Computed values

With PET-OMat-S+D3(BJ) (machine-learned potential), we obtain for double perovskite Ba₂ScNbO₆ (+1.6% (001) biaxial strain, out-of-plane dimension fixed) a ΔE vs. the undeformed cell of 7.791 meV atom⁻¹ and an avg. in-plane stress (+ = tension) of 5.256 GPa.

With DFT (LDA), we obtain for YScAlN3 (space group P3m1) (+2.4% uniaxial strain along [1-100]) a ΔE vs. the undeformed cell of 5.466 meV atom⁻¹ and a uniaxial stress (+ tensile, − compressive) of 6.544 GPa.

With DFT (r2SCAN), we obtain for corundum-type Mg₄Ta₂O₉ ((112̄0)-plane biaxial strain: -1.5%) an a of 5.107 angstrom, a cell length c of 13.82 angstrom, a theoretical density of 6.337 g cm⁻³, a mean nearest-neighbour distance of 1.954 angstrom, a shortest Ta–X distance (X in the first shell) of 1.897 angstrom and a maximum first-shell Ta–neighbour separation r_max of 2.116 angstrom. In the lab, unstrained Mg4Ta2O9 (P-3c1) shows a = 5.163, c = 14.035 Å (single crystal, single-crystal X-ray diffraction).

With revPBE+D3, we obtain for wurtzite HgS (space group P63mc) a lowest Γ-point phonon frequency excluding acoustic modes (imaginary reported as negative) of 14.93 cm-1.

Calculations on tetragonal molybdenum gallium arsenide MoGaAs (space group I4mm) ((110)-plane biaxial strain: +0.8%) with DFT-PBEsol yield a (110) out-of-plane strain of -0.297 %.

With PET-OMAD-S (machine-learned potential), we obtain for trigonal Cd₃Zn₃S₅Te (space group P3m1) (remark: without LO-TO splitting) a highest optical phonon frequency at Γ of 330 cm-1.

Calculations on rhombohedral indium gallium cadmium oxide InGaCdO₄ (space group R3m) with DFT-PBE yield an effective mass of electrons of 0.13 m₀.

With Tersoff (force field), we obtain for rhombohedral GeSi₄ (space group R3m) (uniaxially strained by -1.5% along [112̄0]) a ΔE vs. the undeformed cell of 2.039 meV atom⁻¹ and a uniaxial stress (+ tensile, − compressive) of -2.100 GPa.

Calculations on rhombohedral silver lithium chloride AgLiCl₂ (space group R3̄m) (uniaxially strained by -0.5% along [0001]) with PBE+D3 yield a volume of 19.2 A^3/atom.

Calculations on trigonal In₃B₃P₅As (space group P3m1) with DFT-PBE yield a volume of 18.9 A^3/atom.

With DFT-PBEsol, we obtain for Ti3MoSi3Ge (space group Pmm2) (+2.4% biaxial strain in the (001) plane, other dimensions held) a calculated band gap E_g of 0.00 eV.

With DFT-PBE, we obtain for Li8PbO6 (space group R-3) (+6.75% shear strain between [1-100] and [0001]) an effective mass of electrons of 0.65 m₀.